Computed values

Q: What does DFT-HSE06 give for the (100) surface plane of Ca2PtO4 (Pbam) (slab thickness = 8.6 Å)?
A: The average nearest-neighbor distance ⟨d_NN⟩ is 2.075 Å, the separation of the film's two opposite outermost atomic planes is 7.918 Å and the smallest interatomic separation is 1.973 Å.

Task: estimate the DFT-PBEsol result for the (001) surface plane of NaRuBi2O6 (P2_1/c) (slab thickness = 12.0 Å) (remark: not the ground state).
Answer: net magnetic moment μ 0.3 μ_B/atom

Q: What does DFT (LDA) give for the (001) surface plane of CaAs2 (Pnma) (slab thickness = 5.2 Å) (remark: doubtful)?
A: The work function Φ is 3.7 eV.

Q: What does HISS give for the (0001) surface plane of TiCu3 (P6_3/mmc) (slab thickness = 8.3 Å) (remark: doubtful: it includes the strain energy of another functional's geometry)?
A: The surface energy σ is 1.9 J/m^2.

Task: estimate the DFT-HSE06 result for barium zirconium oxide (R-3c).
Answer: computed minimum direct band gap 4.737 eV
In the lab, BaZrO3 (cubic perovskite, Pm-3m) shows a smallest direct gap of 4.89 eV (UV-visible transmittance).

Task: estimate the PBEsol+D3(BJ) result for K2SBr3Cl3 (Fmm2).
Answer: average volume per atom 25 A^3/atom

Task: estimate the DFT-PBEsol result for a substitutional barium impurity at the lanthanum site (next to 2 Ge and 1 In) in La4InGe (P2_1/m) (substitution level 1/16).
Answer: substitution energy E_sub 0.6 eV

Task: estimate the HSE06+D3(BJ) result for a substitutional titanium impurity at the scandium site (4-fold site) in Sc2I3 (C2/m) (8.33% Ti doping).
Answer: total magnetization of the cell 1 μ_B and maximum atom-resolved spin moment 1.205 μ_B

Q: What does DFT-PBEsol give for a neutral silver vacancy in Ti2AgAl3 (R-3m) (24-atom supercell, elemental reference states)?
A: The E_f is 1.2 eV.

Q: What does DFT-HSE06 give for K2Li2HfSe4 (C2/m)?
A: The average volume per atom is 24 A^3/atom.

Task: estimate the vdW-DF3-opt1 result for the (001) surface plane of Zr2NiCu (P2_1/m) (slab thickness = 11.9 Å).
Answer: work function Φ 3.3 eV

Task: estimate the mBEEF result for a substitutional carbon impurity at the oxygen site (site 2 of 2) in CaIrO3-type magnesium metasilicate (substitution level 1/36).
Answer: computed widest DOS gap near the Fermi level E_F 2.659 eV and computed E_LUMO − E_HOMO 2.235 eV
Experimentally, undoped MgSiO3 (enstatite, Pbca) has a band gap of 8.8 eV (300 K, normal-incidence specular reflectance).

Task: estimate the DFT-PBEsol result for the (001) surface of TaGe (P213) (12.7 Å film).
Answer: surface energy σ 2.1 J/m^2

Task: estimate the DFT-PBEsol result for the (010) surface plane of lithium monoarsenide (P2_1/c) (slab thickness = 10.5 Å).
Answer: average nearest-neighbor distance ⟨d_NN⟩ 2.535 Å, separation of the film's two opposite outermost atomic planes 9.341 Å and smallest interatomic separation 2.358 Å

Task: estimate the r²SCAN+SOC result for a neutral lanthanum vacancy (next to 6 Ni and 12 Pt) in LaPt4Ni (P-31m) (36-atom supercell, elemental reference states) (remark: doubtful: it includes the strain energy of another functional's geometry).
Answer: E_f 6.0 eV

Task: estimate the DFT-PBEsol result for a neutral aluminum antisite on the indium site in ordered In0.25Al0.75N (Amm2) (32-atom supercell, elemental reference states).
Answer: E_f -3.4 eV

Q: What does PET-OMat-S (machine-learned potential) give for a neutral strontium vacancy (site 2 of 2) in Sr2CuSi (R3m) (28-atom supercell, elemental reference states)?
A: The E_f is 1.6 eV.

Task: estimate the PET-MAD-S 1.6 (machine-learned potential) result for the (110) surface plane of Cs2SiH6 (Fm-3m) (slab thickness = 5.9 Å).
Answer: surface energy σ 0.2 J/m^2

Q: What does MACE-MPA-0 (machine-learned potential) give for a substitutional manganese impurity at the gold site in A15 Ta3Au (substitution level 1/8)?
A: The substitution energy E_sub is 0.0 eV.

Q: What does r²SCAN+SOC give for a substitutional lead impurity at the scandium site in scandium monotelluride (P6_3/mmc) (substitution level 1/16)?
A: The DOS within ~0.4 eV of E_F is 0.652 states/eV per atom.

Q: What does GAM give for a neutral phosphorus vacancy in cristobalite-type PNO (I2_12_12_1) (48-atom host supercell)?
A: The computed widest DOS gap near the Fermi level E_F is 1.516 eV and the computed E_LUMO − E_HOMO is 0.232 eV.

Q: What does DFT-PBEsol give for a neutral zinc vacancy in MgZn2S3 (Cmc2_1) (48-atom host supercell) (remark: doubtful: the moment doesn't fit the electron count, so bands are partly filled on this k-mesh)?
A: The computed widest DOS gap near the Fermi level E_F is 2.499 eV and the computed E_LUMO − E_HOMO is 0.000 eV.

Q: What does PET-OMat-S (machine-learned potential) give for MgY2Ag (P4/mmm)?
A: The lowest zone-center optical phonon frequency (negative if imaginary) is 84.88 1/cm.

Q: What does DFT-HSE06 give for the (010) surface plane of GaAlTe3 (Cc) (slab thickness = 12.6 Å)?
A: The average nearest-neighbor distance ⟨d_NN⟩ is 2.577 Å, the separation of the film's two opposite outermost atomic planes is 11.12 Å and the smallest interatomic separation is 2.515 Å.